InAl4N5 in R-3m, +1.6% biaxial strain in the (0001) plane | DFT (r2SCAN) | calculated direct band gap 3.640 eV; vs measured: Al0.8In0.2N (alloy, P63mc): band gap = 4.24 eV (film, along c, 300 K, spectroscopic ellipsometry)